Calculated properties

According to r²SCAN, the (112̄0) surface plane of ZnGeAs₂ (space group R3m) (8.0 Å film) has a calculated smallest direct gap of 0.650 eV. Experimentally, bulk ZnGeAs2 (chalcopyrite, I-42d) has a band gap of 1.15 eV (300 K). At the GGA-PBEsol level, MgZnCdO3 (space group Cm) (remark: doubtful: it includes the strain energy of another functional's geometry) shows a formation energy of -1.70 eV/atom. According to MACE-MPA-0 (machine-learned potential), ordered Zr₀.₅Ti₀.₅O₂ (space group P2/c) has a formation energy of -3.34 eV/atom. In experiments on ZrTiO4 (alloy, Pbcn), the formation enthalpy is -2024 kJ/mol, or -3.497 eV/atom (298 K, oxide-melt solution calorimetry). According to PET-OMat-S (machine-learned potential), a neutral Nb vacancy in NbTaHf₂N₄ (space group P3m1) (32-atom cell, from the pure elements) has a formation energy of 1.83 eV. At the PET-OMat-S (machine-learned potential) level, the (101) surface plane of L10 AuAg (9.6 Å film) shows a surface energy of 0.71 J/m2. At the GGA-PBEsol level, KSbF₆ (space group P4₂/mcm) shows a formation energy of -2.58 eV/atom. According to HSE06, the (110) surface plane of orthorhombic tridymite (SiO₂) (space group C222₁) (13.2 Å film) has a calculated band gap of 3.19 eV. In experiments on bulk SiO2 (quartz, P3121), the band gap is 9.0 eV (approximate). According to GGA-PBE, InAlSb2 (space group C2) has a volume of 33.2 Å³/atom. According to MACE-MPA-0 (machine-learned potential), AlCo₂Fe₃ (space group P4/mmm) has a volume of 11.9 Å³/atom. According to PBE+rVV10L, the (001) surface plane of fcc In (14.4 Å film) has a density of states within about 0.2 eV of the Fermi level of 0.427 states/eV per atom. At the rev-vdW-DF2 level, a (11-20) film of Ga₂NAs (about 7 Å thick (on the ordered crystal's own axes), with P for the outermost As) shows an electron affinity of 4.69 eV. At the r²SCAN level, a sheet of SnGeRhVTe₆ (remark: doubtful: it includes the strain energy of another functional's geometry) shows a formation energy of -0.27 eV/atom. At the GGA-PBEsol level, a Sc-on-Al substitution (site 2 of 4) in Al₂GaN₃ (space group Cm) (1 in 12) shows a calculated widest gap near the Fermi level of 3.175 eV and a calculated gap between filled and empty levels of 3.175 eV. Experimentally, Al2GaN3 (alloy, P63mc) has a band gap of 4.87 eV (film, optical transmittance and reflectance). At the GGA-PBE level, B2 CsI shows a lattice constant a of 4.670 Å. As measured, it has a = 4.57 Å (CsCl type, 298 K). According to LDA, Fe₆ZrSi₆ (space group P6/mmm) (remark: not the ground state) has a density of states within about 0.4 eV of the Fermi level of 0.943 states/eV per atom, a spin polarisation near the Fermi level of -42.93 % and a largest spin moment on one atom of 1.037 μB. At the SevenNet-l3i5 (machine-learned potential) level, the (11-20) surface of Cd2SSe (space group R-3m) (6.0 Å film) shows a surface energy of 0.60 J/m2. According to GGA-PBE, a Ni-on-Co substitution in Cu₃Co₂ (space group R3̄m) (7.14% Ni) has a lattice constant a of 2.511 Å, a lattice constant c of 31.66 Å, a mean distance from the doped site to its 12 nearest neighbours of 2.533 Å and a change in volume per atom of -0.121 %. At the AM05 level, a neutral Ti-on-Sn antisite in SnTiS₄ (space group I4̄) (30-atom cell, from the pure elements) (remark: doubtful: it includes the strain energy of another functional's geometry) shows a formation energy of -2.24 eV. At the LDA level, a neutral Ca vacancy in Ca₂NI (space group R3̄m) (28-atom cell) shows a net spin moment of the cell of 0.006 μB and a largest spin moment on one atom of 0.008 μB. At the GGA-PBE level, the (110) surface of zinc-blende SiGe (space group F-43m) (5.9 Å film, hydrogen-capped) shows a surface energy relative to the bulk and H2 molecules of 0.225 J/m². According to GGA-PBEsol, Sn₂Si₂CGe₃ (space group Pm) has a formation energy of 0.24 eV/atom. According to GGA-PBEsol, AlCoRhTi (space group P4mm) has a lowest optical phonon at the zone centre (negative if imaginary) of 162.8 cm⁻¹. At the LDA level, FeCo (space group Cmmm) shows a density of states within about 0.2 eV of the Fermi level of 1.111 states/eV per atom, a spin polarisation near the Fermi level of -57.92 % and a largest spin moment on one atom of 2.451 μB. As measured, FeCo (Pm-3m) has an ordered moment of 2.9 μB (for Fe). According to GGA-PBE, the (100) surface plane of BiAlNi₂ (space group Pmn2₁) (5.9 Å film) has a work function of 4.36 eV. At the PBE+D3(BJ) level, SnZrSe₂S₂ (space group P2/m) (remark: doubtful) shows a density of states within about 0.4 eV of the Fermi level of 0.194 states/eV per atom. At the GGA-PBE level, FeNiRbAs₂ (space group I4̄m2) shows a lattice constant a of 3.817 Å, a lattice constant c of 14.48 Å, a density of 5.507 g/cm³, a mean distance to the nearest neighbour of 2.574 Å and a shortest distance between two atoms of 2.335 Å. According to AM05, the (112̄0) surface plane of 2H-AlAuO₂ (4.4 Å film) has an electron affinity of 4.16 eV. According to GGA-PBE, a neutral N vacancy in TiN (space group I4/mmm) (under +3% of biaxial strain in the (001) plane, 32-atom cell) has a density of states within about 0.4 eV of the Fermi level of 0.457 states/eV per atom. At the revPBE+D3(BJ) level, a substitutional As impurity in a sheet of C (1 in 32) shows a net spin moment of the cell of 1 μB and a largest spin moment on one atom of 0.057 μB. At the GGA-PBEsol level, the (100) surface plane of GaTiSb (space group Fdd2) (3.9 Å film) shows a work function of 4.50 eV. At the GGA-PBE level, a Cl-on-N substitution (next to 2 Hf and 4 Zr) in ordered Hf₀.₂Zr₀.₈N (space group I4/m) (1 in 20) shows a substitution energy of 4.28 eV. At the GGA-PBE level, a Sn-on-Al substitution (next to 8 Al, 3 Hf and 1 Nb) in Al₆NbHf (space group C2/m) (1 in 18) shows a lattice constant a of 9.641 Å, a lattice constant b of 3.915 Å, a lattice constant c of 7.844 Å, a mean distance from the doped site to its 12 nearest neighbours of 2.957 Å and a change in volume per atom of 1.539 %.